1. rutile-type manganese difluoride: PBE+D3 (remark: D3 may have made this false) formation energy per atom -2.37 eV per atom; vs experiment: formation enthalpy = -189 kcal/mol (single crystal, 298 K)
2. antifluorite disodium oxide: r2SCAN formation energy per atom -1.34 eV per atom; vs experiment: formation enthalpy = -414.22 kJ/mol (298.15 K)
3. cobalt gallate in Imma, #74: vdW-DF-cx formation energy per atom -1.59 eV per atom
4. enargite-type copper thiophosphate: r2SCAN0 formation energy per atom -0.48 eV per atom
5. Bi12GeO20 in I23: PBEsol formation energy per atom -1.32 eV per atom
6. FeB-type YPt: revPBE formation energy per atom -1.26 eV per atom; vs experiment: formation enthalpy = -1.078 eV/atom (powder, direct synthesis calorimetry at 1473 K)
7. Zn3In2S6 in P3m1, #156: PBEsol formation energy per atom -0.65 eV per atom
8. Sr2(VO)3(SeO3)5 in Pnma: PBE0 formation energy per atom -1.79 eV per atom